First-principles data

According to CHGNet 0.3.0 (machine-learned potential), CeFeGe3 in I4mm (under uniaxial strain of -1% in the [001] direction) has a frequency of the lowest Γ-point optical mode (negative values denote imaginary frequencies) of 43.52 cm-1.

At the PBEsol level, GeLaPRu2 in I4mm (+2% biaxial strain parallel to (001)) shows a frequency of the lowest Γ-point optical mode (negative values denote imaginary frequencies) of 109.6 cm-1.

When unstrained HK (cubic, Fm-3m) is measured, the refractive index is 1.453 (at 589 nm). At the r2SCAN level, CsCl-type HK (-2.4% biaxial strain parallel to (001)) shows a frequency of the lowest Γ-point optical mode (negative values denote imaginary frequencies) of 476.3 cm-1, a mean electronic dielectric constant ε∞ of 2.939, a direction-averaged n(0) of 1.714 and a ne − no of 0.008.

According to rVV10, α-GeSe in Pnma has a frequency of the lowest Γ-point optical mode (negative values denote imaginary frequencies) of 23.58 cm-1.

According to r2SCAN+D4, AsIn3Te4Zn in P1 has a frequency of the lowest Γ-point optical mode (negative values denote imaginary frequencies) of 55.20 cm-1.

According to PBEsol, AgCu2Y3 in P4/mmm has a frequency of the lowest Γ-point optical mode (negative values denote imaginary frequencies) of 66.72 cm-1, a phonon-limited basal-plane resistivity at room temperature of 20.61 micro-ohm cm, a c-axis resistivity due to electron-phonon scattering at room temperature of 24.07 micro-ohm cm, a λ of 0.378 and an electron mean free path at room temperature of 6.234 nm.

According to SevenNet-0 (machine-learned potential), Ge4MoV in C2/m has a frequency of the lowest Γ-point optical mode (negative values denote imaginary frequencies) of 49.51 cm-1.

At the PBEsol level, GeSi5C2 in Amm2 (at 4.5 GPa) shows a frequency of the lowest Γ-point optical mode (negative values denote imaginary frequencies) of 68.28 cm-1.

According to SevenNet-0 (machine-learned potential), Rh3W in P6_3/mmc has a frequency of the lowest Γ-point optical mode (negative values denote imaginary frequencies) of 67.04 cm-1.

At the PBEsol level, Mo5Ta3 in Fmmm shows a frequency of the lowest Γ-point optical mode (negative values denote imaginary frequencies) of 135.5 cm-1, a λ of 0.259 and an electron mean free path at room temperature of 17.64 nm.

At the PBEsol level, Zr2Nb2CB3 in Cmmm shows a frequency of the lowest Γ-point optical mode (negative values denote imaginary frequencies) of 190.2 cm-1, a λ of 0.234 and an electron mean free path at room temperature of 18.46 nm.

According to PET-OMAD-S (machine-learned potential), Al4Au4LaSc2Y in C2/m has a frequency of the lowest Γ-point optical mode (negative values denote imaginary frequencies) of 50.27 cm-1.

According to PBEsol, MnPt5 in Cmmm has a frequency of the lowest Γ-point optical mode (negative values denote imaginary frequencies) of 98.37 cm-1.

According to SevenNet-0 (machine-learned potential), CaCu2Se4Si in I-42m (in the CaCu2SiS4 lattice) has a frequency of the lowest Γ-point optical mode (negative values denote imaginary frequencies) of -50.83 cm-1.

At the PBEsol level, As2Au2Y in P-3m1 shows a frequency of the lowest Γ-point optical mode (negative values denote imaginary frequencies) of 51.90 cm-1.

According to PBEsol, Na3In3SeS5 in P31m (at 0.5 GPa) has a frequency of the lowest Γ-point optical mode (negative values denote imaginary frequencies) of 81.08 cm-1.

Measurements on unstrained AlN (P63mc) find a thermal conductivity of 170 W/(m K) (manufacturer's data) and a thermal conductivity of 285 W/(m K) (295 K). Measurements on unstrained AlN (wurtzite, P63mc) find a thermal conductivity of 2.85 W/(cm K), or 285 W/(m K) (300 K, highest measured value). According to r2SCAN, wurtzite AlN in P6_3mc (-3.6% biaxial strain parallel to (10-10)) has a frequency of the lowest Γ-point optical mode (negative values denote imaginary frequencies) of 248.6 cm-1, a directionally averaged lattice thermal conductivity κL at room temperature of 403.5 W m-1 K-1, a phonon thermal conductivity perpendicular to the c-axis at room temperature of 409.0 W m-1 K-1, a c-axis lattice thermal conductivity at room temperature of 392.6 W m-1 K-1 and a κl,avg (300 K, no isotope scattering) of 404.1 W m-1 K-1.

According to r2SCAN, Ga3B2P3Sb2 in R3m (+0.5% biaxial strain in the (0001) plane) has a frequency of the lowest Γ-point optical mode (negative values denote imaginary frequencies) of 43.07 cm-1.

At the r2SCAN level, Al6Cu2Pt3Rh in I4mm (-2% biaxial strain parallel to (001)) shows a frequency of the lowest Γ-point optical mode (negative values denote imaginary frequencies) of 59.88 cm-1.

At the HSE06 level, Au2LaP2Sr in P-3m1 (under uniaxial strain of -2.4% in the [11-20] direction) shows a frequency of the lowest Γ-point optical mode (negative values denote imaginary frequencies) of 65.02 cm-1.

At the SOGGA11 level, BGaP2 in P3m1 shows a frequency of the lowest Γ-point optical mode (negative values denote imaginary frequencies) of 40.15 cm-1.

At the PBEsol level, Au2BiNi3 in P-6m2 shows a frequency of the lowest Γ-point optical mode (negative values denote imaginary frequencies) of 28.01 cm-1.

According to PBEsol, CdHgTe3Zn in Cm has a frequency of the lowest Γ-point optical mode (negative values denote imaginary frequencies) of 28.00 cm-1, a directionally averaged lattice thermal conductivity κL at room temperature of 2.097 W m-1 K-1 and a κl,avg (300 K, no isotope scattering) of 2.110 W m-1 K-1.

According to PET-OMat-S (machine-learned potential), CoIrW in Imm2 has a frequency of the lowest Γ-point optical mode (negative values denote imaginary frequencies) of 107.7 cm-1.